BaAlBO4 (space group #14) by r²SCAN -> energy of formation -3.04 eV/atom
ScNi2Al (space group Fm-3m) by r²SCAN -> volume 13.6 Å³/atom
AgAu(CN)4 (space group P2/c) by r²SCAN -> shear modulus 5 GPa, Young's modulus 14 GPa
L12 Zr3Al by r2SCAN+rVV10 -> volume 20.8 Å³/atom; vs lab value: volume 21.18 Å³/atom (diffraction)
ε-iron monosilicide(100) (space group #198) by the study of adsorption in HSE06 (starting from r2SCAN's structures) (remark: on one of two sides that nearly tie) -> adsorption energy of H by HSE06 -0.44 eV
Cu2Al2TeSe3 (space group C2), (101) surface by r2SCAN+rVV10 -> surface energy 0.61 J/m2
Ti4SiN2 (space group #63) by r²SCAN -> shear modulus 118 GPa, Young's modulus 297 GPa
Y3InN2 (space group #194) by r²SCAN -> net moment 0.00 μB/atom